Crystal; Space group; System; Theory; Average volume per atom [Å³/atom]; experiment
ScTa2In3; Cmmm; -; r2SCAN; 20; -
BaSrNiSbO6; F-43m; -1% biaxial strain in the (001) plane; PET-MAD-S 1.6 (machine-learned potential); 12; -
NaBaCdSb; P-43m; -; r2SCAN; 33; -
K2HgGeSe4; I-42m; -; r2SCAN; 28; -
SbN2F5; Immm; -; PET-MAD-S 1.6+D3(BJ) (machine-learned potential); 17; -
coesite (silicon(IV) oxide); -; -1.6% uniaxial deformation along [001]; non-SCC DFTB (tight binding); 11; unstrained SiO2 (C2/c): volume 11.39 Å³/atom (diffraction)
CdI2-type iron dibromide; P-3m1; ferromagnetic alignment; r²SCAN+rVV10; 25; FeBr2 (P-3m1): volume 25.63 Å³/atom (293 K, diffraction)
Nb5Se3S; Cm; -; MACE-MPA-0 (machine-learned potential); 19; -